DFT results

| Crystal | Symmetry | System | Method | Calculated energy gap [eV] | measured |
|---|---|---|---|---|---|
| HfTi2Ta3N6 | #25 | -0.75% [001] uniaxial strain | DFT-r2SCAN | 0.00 | - |
| sinoite (disilicon dinitride oxide) | - | - | DFT (LDA) | 4.88 | - |
| ZrGa3 | #139 | at the lattice parameters of TaGa3 | DFT-r2SCAN | 0.00 | - |
| HfGe2SiO8 | #65 | +3.6% [010] uniaxial strain | HSE06@PBE | 4.11 | - |
| NbP (niobium phosphide) | #109 | +1.5% (110) biaxial strain | DFT-PBEsol | 0.00 | unstrained NbP (I41md): band gap 0 eV (a metal, no gap) |
| CdCl2-type nickel dichloride | - | - | HSEsol | 3.83 | band gap 4.7 eV (single crystal, 100 K, photoconductivity) |
| ordered Sn0.5Ge0.5O | #74 | - | vdW-DF-C09 | 0.41 | - |
| PtS2 (platinum(IV) sulfide) | #164 | under biaxial strain of +2% in the (0001) plane, other dimensions fixed | DFT-HSE06 | 0.50 | unstrained PtS2 (P-3m1): band gap 0.95 eV (layer-type structure) |